DFT results

We ran HISS on Fr2CuAgS4 [Amm2] and found that its shear modulus (Hill average) is 5.69 GPa, its Young's modulus (Hill average) is 15.38 GPa, its highest zone-centre vibration of the computed cell is 414.8 cm⁻¹, its Poisson's ratio (Hill average) is 0.350, its longitudinal speed of sound in a polycrystal is 2.458 km/s and its transverse speed of sound in a polycrystal is 1.180 km/s.
We ran DFT-r2SCAN on ordered Mg0.75Cd0.25O [Pmmm] (+1.5% strain applied along the [100] axis) (remark: without LO-TO splitting) and found that its highest zone-center phonon frequency is 583 cm-1.
We ran TASK on HfNI [P4/nmm] and found that its calculated smallest direct gap is 3.175 eV.
We ran DFT-PBEsol on Pb2SnNbO6 [R3m] and found that its lowest optical phonon at the zone centre (negative if imaginary) is -98.35 cm⁻¹.
When HfZr2B6 [P6/mmm] is calculated with DFT-PBEsol, the volume is 10.0 Å³/atom.
When Ti3NbSi2 [Cmmm] is calculated with DFT-PBEsol, the lowest optical phonon at the zone centre (negative if imaginary) is 164.9 cm⁻¹, the electron-phonon coupling constant λ is 0.474 and the electrons' mean free path at 300 K is 2.987 nm.
When ZrRuNiSi2 [I-4m2] is calculated with SevenNet-0 (machine-learned potential), the formation energy is -0.81 eV/atom.
We ran DFT-PBEsol on ordered Ba2PCl0.5Br0.5 [P2/m] and found that its calculated band gap is 1.05 eV.
We ran optPBE-vdW on 3R-MoS2 [R3m] (at 1 GPa) and found that its lowest optical phonon at the zone centre (negative if imaginary) is 275.9 cm⁻¹.
We ran DFT-PBEsol on TaHf2W3 [P4/mmm] (at the lattice parameters of TaNb2W3) and found that its lowest optical phonon at the zone centre (negative if imaginary) is 62.73 cm⁻¹.
We ran PET-OMat-S (machine-learned potential) on NaMgLa2 [Pmm2] (remark: without LO-TO splitting) and found that its highest zone-center phonon frequency is 169 cm-1.
We ran DFT-HSE06 on YAsTe [P4/nmm] (P = 1.5 GPa) and found that its lowest optical phonon at the zone centre (negative if imaginary) is -136.2 cm⁻¹.
When ordered K1.5Li1.5P [R-3m] is calculated with PBEsol+D3(BJ), the volume is 24.2 Å³/atom.
When ordered Ge0.5Si0.5O2 [I41md] (-2% strain applied along the [110] axis) is calculated with G0W0+BSE, the refractive index at 589 nm with excitons is 1.900.
We ran DFT-PBEsol on La2Cr4Si3GeC2 [I4mm] and found that its volume is 14.3 Å³/atom.
When CuAgIn2S2Se2 [P1] is calculated with PET-OMAD-S (machine-learned potential), the shear modulus (Hill average) is 17.18 GPa, the Young's modulus (Hill average) is 47.03 GPa, the highest zone-centre vibration of the computed cell is 299.7 cm⁻¹, the energy of mixing from AgInSSe and CuInSSe in the Cc structure is 3.870 meV/atom, the Poisson's ratio (Hill average) is 0.368 and the longitudinal speed of sound in a polycrystal is 3.901 km/s.
When AgInAt4 [I-4] ((001) biaxial strain, ε = +1.6%) is calculated with r2SCAN+D4, the calculated band gap is 1.73 eV.
When unstrained MnCo2Sn (L2_1, Fm-3m) is measured, the ordered moment is 3.6 μB (for Mn). We ran DFT (LDA) on L21 MnCo2Sn ((001) biaxial strain, ε = -3%) and found that its density of states within about 0.2 eV of the Fermi level is 0.568 states/eV per atom, its mean Fermi velocity is 3.529 10⁵ m/s, its spin polarisation near the Fermi level is 7.49 %, its largest spin moment on one atom is 2.945 μB, its energy relative to the unstrained cell is 16.50 meV/atom and its mean in-plane stress, positive in tension is -5.769 GPa.
When ZrZnGa [C2/m] is calculated with DFT-r2SCAN, the density of states within about 0.2 eV of the Fermi level is 0.315 states/eV per atom, the Drude plasma energy (mean over directions) is 3.478 eV and the resistivity times mean free path, ρλ (mean over directions) is 21.40 10⁻¹⁶ Ω m².
In the lab, BPO4 (I-4) shows a volume of 10.38 Å³/atom (diffraction). We ran MS2 on cristobalite-type BPO4 [I-4] and found that its volume is 10.6 Å³/atom.
We ran DFT-HSE06 on ordered Na0.5Rb0.5Te0.5Se0.5 [P3m1] and found that its density is 3.442 g/cm³, its mean distance to the nearest neighbour is 2.982 Å, its lattice constant a is 5.439 Å, its lattice constant c is 5.933 Å and its mean distance from the Na site to its 12 nearest neighbours is 3.942 Å.
When CoAl5 [P4/mmm] is calculated with MACE-MPA-0 (machine-learned potential), the formation energy is -0.19 eV/atom.
When RbK2ReO4 [I-4] ((001) biaxial strain, ε = -0.8%) is calculated with SevenNet-0 (machine-learned potential), the lowest optical phonon at the zone centre (negative if imaginary) is 62.14 cm⁻¹.
We ran DFT-r2SCAN on NaK3ZrSe4 [P-43m] (at the lattice parameters of NaAg3ZrSe4) and found that its mean distance to the nearest neighbour is 2.669 Å and its mean distance from the K site to its 4 nearest neighbours is 2.697 Å.
When Sn8CSi [I-4] is calculated with DFT-PBEsol, the formation energy is 0.25 eV/atom.
We ran r2SCAN+SOC on Ta6O [C2/m] and found that its volume is 16.3 Å³/atom.
We ran vdW-DF on RbScSe2 [R-3m] and found that its volume is 29.3 Å³/atom.
We ran SCAN on LiTiPdGa [F-43m] and found that its volume is 14.0 Å³/atom.
When Ta5TiCN5 [P3m1] is calculated with BEEF-vdW, the formation energy is -0.99 eV/atom.
When Ti7In [Fm-3m] is calculated with DFT-HSE06 (remark: doubtful: the average over energy may be far from the value at the Fermi level itself, and can even change the other way), the density of states within about 0.2 eV of the Fermi level is 0.883 states/eV per atom.
When MgGa2Se4 [R-3m] is calculated with r2SCAN+rVV10, the mean electron effective mass is 0.14 m_e.
When ScSi2 [I41/amd] (at the lattice parameters of YSi2) is calculated with DFT-r2SCAN, the density of states within about 0.2 eV of the Fermi level is 0.501 states/eV per atom, the Drude plasma energy (mean over directions) is 5.201 eV, the Drude plasma energy (in the basal plane) is 4.843 eV, the Drude plasma energy (along c) is 5.851 eV, the resistivity times mean free path, ρλ (mean over directions) is 11.95 10⁻¹⁶ Ω m² and the resistivity times mean free path, ρλ (in the basal plane) is 13.01 10⁻¹⁶ Ω m².